Formula; Symmetry; Case; Method; Result; measured
NaSnBr3 (sodium tin bromide); Cmc2_1; -; HISS; electron effective mass 0.57 m₀; -
MgCr5Te6Se2; R3m; -; PBEsol; formation energy per atom -0.24 eV/atom; -
PtAu3 intermetallic; Pmm2; Pd substitutional on Au (PdAu) (site 1 of 3), 1 in 24; HSE06; N(E) within ~0.4 eV of EF 0.313 states/eV per atom; -
CaAl2O4 (monocalcium aluminate); P2_1/m; P substitutional on O (PO) (site 2 of 4), 3.12% P; r2SCAN; "unit cell dimension a 5.572 angstrom; lattice constant b 3.847 angstrom; c 7.158 angstrom; mean dopant-site bond length (CN = 4) 2.235 angstrom; atomic volume change ΔΩ/Ω0 3.961 %"; -
ScZrS (scandium zirconium sulfide); P4/nmm; (100) slab, 7.2 Å film; MACE-MPA-0 (machine-learned potential); surface energy 1.17 J m-2; -
Cu3V2O8 (copper(II) orthovanadate); P-1; -; HSE06; "theoretical largest gap near EF 2.918 eV; theoretical energy gap between occupied and unoccupied states 2.918 eV; largest single-site spin moment (m_max) 0.761 Bohr magnetons"; band gap = 2.18 eV (powder, diffuse reflectance)
CrB-type niobium monoboride; -; Pt substitutional on Nb (PtNb), 1 in 14; r2SCAN+D3(BJ)+SOC; ΔE_sub 2.50 eV; -
Rh4Pt5 intermetallic; I4/mmm; (100) slab, 8.2 Å film; HSE06; vacuum work function 4.65 eV; -
HfFe2Ge (hafnium iron germanide); Fm-3m; -; MACE-MPA-0 (machine-learned potential); bulk modulus K 203 GPa; -
Y2Cu3GaGe4 (yttrium copper gallium germanide); C222; -; r2SCAN+SOC; N(E) within ~0.4 eV of EF 0.198 states/eV per atom; -
Sc10Ga3Bi3 intermetallic; P-62m; neutral Sc interstitial (Sc(i)), 32-atom cell; HSE06; N(E) within ~0.4 eV of EF 0.632 states/eV per atom; -
Mo3VTe8 (molybdenum vanadium telluride); P-6m2; -; HSE06; "theoretical largest gap near EF 0.497 eV; theoretical energy gap between occupied and unoccupied states 0.497 eV; largest single-site spin moment (m_max) 1.489 Bohr magnetons"; -